When Pb2HfTaO6 (space group P4/mmm) is calculated with MACE-MPA-0 (machine-learned potential), the bulk modulus is 168 GPa.
We ran HSE06@PBE on In2PAs (space group P-4m2) and found that its theoretical minimum direct band gap is 0.960 eV.
When Y2TaNbO8 (space group C2) (biaxial ε∥ = +1%, (001) plane) is calculated with PBEsol, the a-axis lattice constant is 7.029 Å, the unit cell dimension b is 11.01 Å, the c lattice constant is 5.050 Å, the crystallographic density Dx is 6.568 g/cm³, the ⟨dNN⟩ is 1.959 Å and the shortest Y–neighbor distance in the first coordination shell is 2.295 Å.
We ran SevenNet-l3i5 (machine-learned potential) on RuCoAg2 (space group Fm-3m) and found that its volume is 15.4 A^3/atom.
When wurtzite InSb (space group P63mc) is calculated with AM05, the volume is 34.9 A^3/atom. As measured, InSb (F-43m) has a volume of 33.85 Å³/atom (diffraction).
We ran PBEsol on Sn2Zn2S3Se (space group P3m1) (remark: without LO-TO splitting) and found that its highest-frequency Γ mode without LO–TO splitting is 323 cm⁻¹.
We ran AM05 on Ti2PdZn (space group P4/mmm) ((001) in-plane biaxial strain of -3%, no out-of-plane cell relaxation) and found that its theoretical band gap is 0.00 eV.
When ScInTe2Se (space group P2/m) is calculated with PBEsol, the lowest zone-center optical phonon frequency (negative if imaginary) is -49.94 cm⁻¹.
We ran PW91 on a two-dimensional crystal of AgSbBr4 and found that its electron effective mass is 0.42 m0.
We ran MACE-MPA-0+D3(BJ) (machine-learned potential) on Pb3ZrTi2O9 (space group P4/mmm) and found that its lowest zone-center optical phonon frequency (negative if imaginary) is -195.1 cm⁻¹.
We ran HSE06@PBE on hexagonal boron nitride (biaxial ε∥ = +3%, (0001) plane) and found that its theoretical minimum direct band gap is 4.596 eV. In the lab, BN (hexagonal (layered), P63/mmc) shows a smallest direct gap of 6.42 eV (film, 300 K, photocurrent excitation spectroscopy).
We ran LDA on CuCoPtNi (space group Pmmm) (biaxial ε∥ = +0.75%, (100) plane) and found that its maximum first-shell bond length around nickel is 2.567 Å and its ε⊥ (normal to the (100) plane) is -0.925 %.
We ran r2SCAN on zinc silicon nitride (ZnSiN2) (space group P3m1) and found that its harmonic average of the effective mass of holes over crystal directions is 0.696 m0.
When Pb2SnS2Se (space group I4mm) (uniaxially strained by +0.5% along [100]) is calculated with PBEsol, the volume is 26.0 A^3/atom.
When AsGa2AlP4 (space group P-4m2) is calculated with MACE-MPA-0 (machine-learned potential), the enthalpy of formation is -0.22 eV per atom.
When SnPbO3 (space group Amm2) (-2.4% biaxial strain in the (001) plane) is calculated with HSE06, the theoretical band gap is 3.19 eV. In the lab, unstrained SnPbO3 (Fd-3m) shows a band gap of 2.8 eV (powder, UV-vis diffuse reflectance).
We ran PBEsol on Zr3AlN (space group Pm-3m) and found that its volume is 17.2 A^3/atom.
When Nb3MoRu5Co3 (space group Pmm2) (uniaxially strained by +2% along [001]) is calculated with PBE, the density of states within about 0.4 eV of the Fermi energy is 1.077 states/eV per atom, the elastic strain energy is 2.948 meV atom⁻¹ and the uniaxial stress (tension positive) is 3.905 GPa.
When WMo3S8 (space group Imm2) is calculated with PET-OMAD-S (machine-learned potential) (remark: doubtful: it includes the strain energy of another functional's geometry), the enthalpy of formation is -0.96 eV per atom.
We ran rev-vdW-DF2 on FeTaTe4 (space group P2/m) and found that its volume is 25.7 A^3/atom.
We ran PBE on ZrNbN2 (space group P-6m2) and found that its volume is 11.3 A^3/atom.
We ran GLLB-SC on MgBeSe2 (space group P63mc) and found that its harmonic average of the effective mass of holes over crystal directions is 0.624 m0.
When alpha-aluminium oxide is calculated with PBEsol (remark: doubtful), the harmonic average of the effective mass of holes over crystal directions is 1.220 m0.
We ran PBEsol on CaCd2Sb2 (space group P-3m1) and found that its enthalpy of formation is -0.45 eV per atom.
When Ti2SiGe (space group Pmmm) (under an applied pressure of 5 GPa) is calculated with PBEsol, the volume is 14.3 A^3/atom.
When cubic strontium titanium oxide (biaxial ε∥ = -0.8%, (001) plane) is calculated with PBE, the lowest zone-center optical phonon frequency (negative if imaginary) is -158.3 cm⁻¹ and the mean electronic dielectric constant ε∞ is 6.331. Experimentally, unstrained SrTiO3 (Pm-3m) has an electronic permittivity of 6.1 (refractive index squared).
When InNaO (space group P4/mmm) ((001) in-plane biaxial strain of +2%, no out-of-plane cell relaxation) is calculated with PBEsol, the ⟨dNN⟩ is 2.286 Å, the shortest Na–neighbor distance in the first coordination shell is 2.414 Å and the maximum first-shell bond length around sodium is 2.414 Å.
When TiSi (space group Cmmm) is calculated with PBE, the a-axis lattice constant is 3.657 Å, the unit cell dimension b is 4.181 Å, the c lattice constant is 3.811 Å, the crystallographic density Dx is 4.329 g/cm³, the ⟨dNN⟩ is 2.641 Å and the shortest Si–neighbor distance in the first coordination shell is 2.641 Å. As measured, TiSi (FeB type, Pnma) has a density of 4.34 g/cm³.
When rhombohedral GeSe (space group R3m) is calculated with PBEsol, the theoretical minimum direct band gap is 0.399 eV. When GeSe (Pnma) is measured, the smallest direct gap is 1.15 eV (single crystal, room-temperature absorption).
When SrSnS2 (space group P21/c) is calculated with PBEsol (remark: doubtful), the electron effective mass is 0.23 m0.
We ran PBEsol on Pb2TeS5 (space group C2/c) and found that its harmonic average of the effective mass of holes over crystal directions is 0.415 m0.
We ran r2SCAN on L12 ScGa3 (space group Pm-3m) and found that its volume is 17.0 A^3/atom. Measurements on ScGa3 (Pm-3m) find a volume of 17.17 Å³/atom (diffraction).